PBE0 run on rock-salt CaTe (Fm-3m), +3% biaxial strain in the (110) plane finished: calculated VBM–CBM gap = 3.00 eV; vs measured: unstrained CaTe (Fm-3m): optical gap = 4.1 eV
optB88-vdW run on hexagonal Ba3As2P (#189) finished: cell volume per atom = 35.2 A^3/atom
DFT (r2SCAN) run on Ca5NbO6 (C2/m) finished: average Ca-site bond length (6 nearest neighbors) = 2.372 Å
mBJ run on monoclinic Li2SnGeSe3S (#8) finished: average electron effective mass = 0.52 mₑ